- ordered CdSe<sub>0.5</sub>Te<sub>0.5</sub> [P3m1], under biaxial strain of +3% in the (0001) plane, other dimensions fixed: PBE (remark: without LO-TO splitting) highest optical phonon frequency at Γ 153 cm^-1
- AgCuO [Cmme], uniaxial ε_[001] = +2%, ε<sub>⊥</sub> = 0: PBEsol (remark: without LO-TO splitting) highest optical phonon frequency at Γ 666 cm^-1
- CsCl-type TiFe, biaxially strained by +3.6% in the (001) plane: PBE (remark: without LO-TO splitting) highest optical phonon frequency at Γ 213 cm^-1
- ZrAg<sub>3</sub>B<sub>2</sub> [P6/mmm]: PET-OMat-S (machine-learned potential) (remark: without LO-TO splitting) highest optical phonon frequency at Γ 508 cm^-1
- MgAlGaO<sub>4</sub> [Imma]: PBEsol (remark: without LO-TO splitting) highest optical phonon frequency at Γ 709 cm^-1
- palmierite-type Sr<sub>3</sub>V<sub>2</sub>O<sub>8</sub>, -1.2% [0001] uniaxial strain: PBEsol (remark: without LO-TO splitting) highest optical phonon frequency at Γ 903 cm^-1
- CuBSe2 [P3m1]: PBE (remark: without LO-TO splitting) highest optical phonon frequency at Γ 642 cm^-1
- 2H-WSe<sub>2</sub>, under biaxial strain of -2.25% in the (0001) plane, other dimensions fixed: PBE+D3(BJ) (remark: without LO-TO splitting) highest optical phonon frequency at Γ 312 cm^-1 [experiment: unstrained WSe2 (P63/mmc): highest zone-centre phonon = 310 cm⁻¹ (resonant Raman scattering)]
- Ta<sub>2</sub>WPtSi<sub>4</sub> [Pm]: PET-OMat-S (machine-learned potential) (remark: without LO-TO splitting) highest optical phonon frequency at Γ 436 cm^-1
- Ge<sub>2</sub>BiSb<sub>3</sub>Se<sub>8</sub> [C222]: PET-MAD-S 1.6 (machine-learned potential) (remark: without LO-TO splitting) highest optical phonon frequency at Γ 177 cm^-1
- ThMoB<sub>4</sub> [Cmmm]: PBEsol (remark: without LO-TO splitting) highest optical phonon frequency at Γ 874 cm^-1
- L12 Pt3Ag [Pm-3m], +1.5% biaxial strain in the (110) plane: LDA (remark: without LO-TO splitting) highest optical phonon frequency at Γ 216 cm^-1
- ZrNbN<sub>2</sub> [P4/mmm], -2% [110] uniaxial strain: PBE (remark: without LO-TO splitting) highest optical phonon frequency at Γ 562 cm^-1
- InAlAsSb [R3m], constrained to the GaAlAsSb lattice: PBE (remark: without LO-TO splitting) highest optical phonon frequency at Γ 328 cm^-1
- K<sub>6</sub>AuCuO<sub>2</sub> [P-6m2]: MACE-MPA-0 (machine-learned potential) (remark: without LO-TO splitting) highest optical phonon frequency at Γ 359 cm^-1
- Cs4AlNbBr12 [R-3m]: SevenNet-l3i5 (machine-learned potential) (remark: without LO-TO splitting) highest optical phonon frequency at Γ 261 cm^-1